Simulation summary

compound & symmetry & case & theory & remark & result & measured \\
\hline
monoclinic In$_{2}$AlP$_{2}$As & Cm & - & PBEsol & - & energy of formation -0.31 eV per atom & - \\
tetragonal ordered Ba$_{0.8}$Ca$_{0.2}$O & I4/m & - & rigid-ion Morse (force field) & - & elastic constant C44 19.68 GPa; Poisson's ratio (Hill average) 0.278; longitudinal speed of sound in a polycrystal 4.300 km/s; transverse speed of sound in a polycrystal 2.383 km/s; elastic Debye temperature 294.8 K & - \\
CaRu2S5O & Cm & - & CHGNet 0.3.0 (machine-learned potential) & - & volume 17.1 Å³ per atom & - \\
monoclinic AlSBr & P2$_{1}$/m & - & LDA & doubtful: it includes the strain energy of another functional's geometry & energy of formation -1.25 eV per atom & - \\
hexagonal LuAgO$_{2}$ & P6$_{3}$/mmc & shear strain of +1.12% between the [0001] and [1$\bar{1}$00] directions & PET-OMat-S (machine-learned potential) & - & energy relative to the unstrained cell 0.054 meV/atom; shear stress 0.123 GPa & - \\
monoclinic ordered Sn$_{2}$ZnS$_{1.5}$Se$_{1.5}$ & C2/m & - & r2SCAN & - & mean distance from the Sn site to its 6 nearest neighbours 2.946 Å & - \\
TaTi3Co12 & Immm & at 4.5 GPa & r2SCAN & doubtful & net moment 0.88 μB per atom & - \\
Ni3In2 & P-3m1 & - & MACE-MPA-0 (machine-learned potential) & - & volume 16.0 Å³ per atom & - \\
YMnFeGe2 & I-4m2 & +1.5% biaxial strain in the (001) plane & LDA & - & energy relative to the unstrained cell 4.640 meV/atom; mean in-plane stress, positive in tension 3.168 GPa & - \\
Ba2MgAgAl4 & C2/m & +1.6% uniaxial strain along [010], other dimensions held & r2SCAN+SOC & - & density of states within about 0.2 eV of the Fermi level 0.599 states/eV per atom & - \\
tetragonal Zn$_{5}$In$_{2}$Se$_{8}$ & I$\bar{4}$m2 & - & PBEsol & - & energy of formation -0.61 eV per atom & - \\
monoclinic TaSn$_{2}$Se$_{6}$ & C2/m & - & rVV10 & - & energy of formation -0.42 eV per atom & - \\
tetragonal LaCrSi & P4/nmm & - & r2SCAN & - & net moment 0.94 μB per atom & - \\
monoclinic AsOF & Cc & +3% biaxial strain parallel to (100) & PET-OMat-S+D3(BJ) (machine-learned potential) & - & volume 17.7 Å³ per atom & - \\
Sr2Au3ZnGa4 & P-4m2 & - & PET-OMat-S (machine-learned potential) & - & lowest optical phonon at the zone centre (negative if imaginary) 17.27 cm⁻¹ & - \\
monoclinic Sr$_{2}$SnS$_{3}$ & C2/c & - & MACE-MPA-0 (machine-learned potential) & - & shear modulus (Hill average) 25.33 GPa; Young's modulus (Hill average) 63.51 GPa; Poisson's ratio (Hill average) 0.254; longitudinal speed of sound in a polycrystal 4.409 km/s; transverse speed of sound in a polycrystal 2.533 km/s; elastic Debye temperature 278.0 K & - \\
YMnIn & C2/m & - & r2SCAN & - & density of states within about 0.2 eV of the Fermi level 0.601 states/eV per atom; shear modulus (Hill average) 36.04 GPa; Young's modulus (Hill average) 94.32 GPa; Poisson's ratio (Hill average) 0.309; longitudinal speed of sound in a polycrystal 4.392 km/s; transverse speed of sound in a polycrystal 2.311 km/s & - \\
tetragonal CeCoGeH & P4/nmm & -1.6% biaxial strain parallel to (110) & PBEsol & - & calculated band gap 0.00 eV & - \\
tetragonal YCu$_{4}$Al$_{2}$ & I4/mmm & -3.6% biaxial strain parallel to (001) & r2SCAN & - & volume 13.9 Å³ per atom & - \\
orthorhombic RhCu$_{2}$Al$_{4}$ & Cmmm & ε$_{biax}$ = +2% in the (001) plane, all other strains zero & r2SCAN & - & mean distance to the nearest neighbour 2.563 Å; shortest distance from Cu to its first shell of neighbours 2.552 Å; longest distance from Cu to its first shell of neighbours 3.106 Å & - \\
hexagonal Sb$_{3}$Se$_{3}$O & P6$_{3}$/m & - & TPSS & doubtful & density of states within about 0.4 eV of the Fermi level 0.273 states/eV per atom & - \\
LiCdBN2 & I-4m2 & on the lattice of LiMgBN2 & r2SCAN & - & elastic constant C44 -27.69 GPa & - \\
orthorhombic ordered Mg$_{0.5}$Zn$_{0.5}$Al$_{2}$O$_{4}$ & Amm2 & - & r2SCAN & - & volume 8.6 Å³ per atom & - \\
orthorhombic Ba$_{6}$Zn$_{2}$AgIn$_{3}$ & Immm & - & PET-OMat-S (machine-learned potential) & - & volume 37.1 Å³ per atom & - \\
tetragonal Ba$_{5}$P$_{2}$OSe & P4/mmm & - & MS1 & - & mean electron mass 0.37 electron masses & - \\
trigonal NiGe$_{4}$ & P3$_{1}$21 & +1% biaxial strain parallel to (0001) & PBEsol & - & density of states within about 0.4 eV of the Fermi level 0.377 states/eV per atom; energy relative to the unstrained cell 1.579 meV/atom; mean in-plane stress, positive in tension 1.763 GPa & - \\
orthorhombic Zn$_{7}$Cu & Fmmm & -3% biaxial strain parallel to (010) & r2SCAN & doubtful: the k-mesh, or the interpolation on it, may be too coarse & density of states within about 0.2 eV of the Fermi level 0.272 states/eV per atom & - \\
Lu2Cu2S5 & P42/m & - & PBEsol & - & density 6.256 g/cm³; mean distance to the nearest neighbour 2.408 Å; lattice constant a 7.294 Å; lattice constant c 6.359 Å; mean distance from the Lu site to its 8 nearest neighbours 2.800 Å & - \\
ilmenite CdSnO$_{3}$ & - & +2.4% uniaxial deformation along [1$\bar{1}$00] & r2SCAN & - & energy relative to the unstrained cell 4.059 meV/atom; uniaxial stress, positive in tension 4.182 GPa & - \\
orthorhombic Ag$_{2}$GeS$_{3}$ & Cmc2$_{1}$ & +2.4% biaxial strain parallel to (100) & HSE06 & - & calculated smallest direct gap 1.816 eV; energy relative to the unstrained cell 6.248 meV/atom; mean in-plane stress, positive in tension 1.893 GPa & unstrained Ag2GeS3 (Cmc21): smallest direct gap 2.13 eV (powder, UV-vis diffuse reflectance) \\
trigonal CrTiNbN$_{3}$ & P3m1 & - & r2SCAN & - & calculated band gap 0.00 eV & - \\
tetragonal ZrNiGe & P4/nmm & - & SCAN & - & density of states within about 0.2 eV of the Fermi level 0.503 states/eV per atom & - \\